DFT results

## Hf3ZrO8 (P-4m2), +1.5% biaxial strain in the (100) plane, other dimensions held
PBEsol results
calculated direct gap Eg,dir: 4.281 eV

## Ag2ScAlO4 (silver scandium aluminum oxide) (P-3m1)
SevenNet-0 (machine-learned potential) results
formation energy from the elements: -2.10 eV atom⁻¹

## TiVC2 (titanium vanadium carbide) (P4/mmm)
PBE results
remark: without LO-TO splitting
highest phonon wavenumber at q = 0 (without LO–TO splitting): 677 cm-1

## SnGeO4 (Pmn21), +1% biaxial strain in the (010) plane
vdW-DF-cx results
remark: doubtful: the gap is so narrow that the bands may be inverted
effective mass of electrons: 0.14 m_e

## HgZnTe2 (mercury zinc telluride) (R3m), +1.2% biaxial strain parallel to (11-20)
MACE-MPA-0 (machine-learned potential) results
volume per atom: 33.8 Å³/atom

## In5P2As3 (Cm)
PET-OMat-S (machine-learned potential) results
bulk elastic modulus: 52 GPa

## ZrPtSe4 (zirconium platinum selenide) (P2/c), -1% biaxial strain parallel to (100)
LDA results
calculated bandgap energy: 0.32 eV

## Pb2HfTiO6 (lead hafnium titanium oxide) (P4/mmm)
PBE results
hole effective mass (harmonic mean over directions): 0.464 m_e

## Li2BiH5 (I4/m)
AM05 results
remark: doubtful: the cell's symmetry or starting geometry may have kept it from a lower structure
lowest ω_opt(Γ) (< 0 if imaginary): -2111 cm-1

## LiSb2GaSe5 (P3m1)
optB88-vdW results
formation energy from the elements: -0.46 eV atom⁻¹

## Sc6InN7 (scandium indium nitride) (R-3m)
PBE results
remark: doubtful: the gap is so narrow that the bands may be inverted
effective mass of electrons: 0.32 m_e

## lead selenide (Fm-3m), under an applied pressure of 4 GPa
PBEsol results
longitudinal acoustic velocity (polycrystalline average): 3.603 km s⁻¹
isotropic aggregate VS: 1.946 km s⁻¹
elastic-constant Debye temperature TD: 216.5 K
expt.: PbSe (Fm-3m) at ambient pressure: transverse speed of sound = 1750 m/s (300 K, ultrasonic pulse-echo); PbSe (NaCl type, Fm-3m) at ambient pressure: longitudinal speed of sound = 3220 m/s; PbSe (cubic, Fm-3m) at ambient pressure: Debye temperature = 138 K (single crystal)

## wurtzite indium antimonide
PBEsol results
volume per atom: 34.7 Å³/atom
expt.: InSb (F-43m): volume = 34.12 Å³/atom (diffraction)

## Al2SeS, sheet, +3% biaxial strain in its plane
revPBE results
strain energy: 13.74 meV atom⁻¹
mean in-plane 2D stress (positive = tensile): 2.484 N/m

## zirconium silicate (P-6m2)
PBEsol results
formation energy from the elements: -3.06 eV atom⁻¹
expt.: ZrSiO4 (zircon, I41/amd): formation enthalpy = -2034.2 kJ/mol (298.15 K)

## Au3SbS3 (R3c)
PBEsol results
hole effective mass (harmonic mean over directions): 0.424 m_e

## BiSbTe3 (R3m)
LDA results
remark: doubtful: it includes the strain energy of another functional's geometry
formation energy from the elements: -0.15 eV atom⁻¹

## wurtzite AlN (P63mc), -0.8% biaxial strain in the (10-10) plane
PET-MAD-S 1.6+D3(BJ) (machine-learned potential) results
volume per atom: 10.2 Å³/atom
expt.: unstrained AlN (P63mc): volume = 10.43 Å³/atom (diffraction)

## Ti4CoNi3Si4 (titanium cobalt nickel silicide) (Pm), -2% biaxial strain parallel to (001)
MACE-MPA-0 (machine-learned potential) results
volume per atom: 12.9 Å³/atom

## orthorhombic ZnSiN2 (Pna21), +2.4% biaxial strain in the (010) plane
MACE-MPA-0 (machine-learned potential) results
volume per atom: 11.0 Å³/atom

## NaLaSn2O6 (sodium lanthanum tin oxide) (C2/m)
HSE06@PBE results
calculated direct gap Eg,dir: 3.965 eV

## SnGeO2 (P4/nmm), +4.5% biaxial strain parallel to (001)
rev-vdW-DF2 results
lowest ω_opt(Γ) (< 0 if imaginary): -161.3 cm-1

## cubic titanium dioxide (Fm-3m)
PBEsol results
volume per atom: 9.1 Å³/atom
expt.: TiO2 (P42/mnm): volume = 10.41 Å³/atom (diffraction)

## GaBP2 (P3m1)
PBE results
effective mass of electrons: 0.32 m_e